DFT results

As1 Ba2 O6 Y1 [No. 225], in the unit cell of Ba2ScAsO6 by HSE06 => calculated direct gap Eg,dir 6.101 eV
SbSI (antimony sulfoiodide) [No. 156] by GW (G₀W₀@r2SCAN) => calculated direct gap Eg,dir 2.173 eV; vs lab value: SbSI (phase not stated): smallest direct gap = 2.03 eV (thermoabsorption)
C2 Ge1 Si1 [No. 115], at 4 GPa by DD-r2SCANH => calculated direct gap Eg,dir 2.926 eV
Cd1 Hg1 Se4 Zn2 [No. 8], uniaxially strained by +2% along [100], zero transverse strain by B1WC => calculated direct gap Eg,dir 1.127 eV
Ca1 O7 Si2 Sn1 [No. 5] by DD-RSH-CAM => calculated direct gap Eg,dir 7.781 eV
rock-salt lead telluride [No. 225], uniaxially strained by +2.25% along [110], zero transverse strain by AM05 => calculated direct gap Eg,dir 0.797 eV; vs lab value: unstrained PbTe (rocksalt, Fm-3m): smallest direct gap = 0.32 eV (300 K, direct)
δ-GaSe [P63mc], +2% uniaxial strain along [1-100], other dimensions held by HSE06+D3(BJ) => calculated direct gap Eg,dir 1.644 eV; vs lab value: GaSe (P63mc): band gap = 3.0 eV (film, 2 layers, 77 K, scanning tunnelling spectroscopy)
inverse spinel magnesium orthotitanate [No. 74] by PBEsol => calculated direct gap Eg,dir 2.740 eV
MgTe (magnesium telluride) [No. 225] by PBEsol => calculated direct gap Eg,dir 2.235 eV; vs lab value: MgTe (F-43m): band gap = 3.6 eV
Mg3CdSSeTe2 [Cm], at 1 GPa by HSE06 => calculated direct gap Eg,dir 2.428 eV
alpha-tin, (001) plane strained biaxially by +4.5% by MVS => calculated direct gap Eg,dir 0.366 eV; vs lab value: unstrained Sn (α, Fd-3m): band gap = 0.0 eV (0 K)
Hf1 Mn1 O3 [No. 148], in the unit cell of MnPtO3 by vdW-DF2 => calculated direct gap Eg,dir 2.145 eV